| Formula | Space group | System | measured | Functional | Remark | Highest phonon wavenumber at q = 0 (without LO–TO splitting) [1/cm] |
|---|---|---|---|---|---|---|
| Ni3Sb | Pm-3m, no. 221 | - | - | r²SCAN | without LO-TO splitting | 250 |
| Cl6LiRbSn | P312, no. 149 | under biaxial strain of +0.8% in the (0001) plane | - | GGA-PBEsol | without LO-TO splitting | 313 |
| C2N4Si | Pn-3m, no. 224 | - | - | GGA-PBEsol | without LO-TO splitting | 2422 |
| Pd4W | R-3m, no. 166 | - | - | GGA-PBEsol | without LO-TO splitting | 223 |
| KLuO2 | P63/mmc, no. 194 | [1-100]–[11-20] shear strain: +6.75% | - | MACE-MPA-0 (machine-learned potential) | without LO-TO splitting | 519 |
| CuC2N3 | Cmcm | +2% biaxial strain in the (001) plane, other dimensions held | unstrained CuC2N3 (Cmcm): highest zone-centre phonon = 2294 cm⁻¹ (powder, Raman and infrared spectroscopy) | HSE06+D3 | without LO-TO splitting | 2491 |
| Cd3SSe3Sn | R3m, no. 160 | 0.5 GPa | - | GGA-PBEsol | without LO-TO splitting | 215 |
| wolframite indium tantalate | P2/c, no. 13 | under biaxial strain of -0.5% in the (001) plane | unstrained InTaO4 (P2/c): highest zone-centre phonon = 829 cm⁻¹ (powder, Raman scattering) | r²SCAN | without LO-TO splitting | 827 |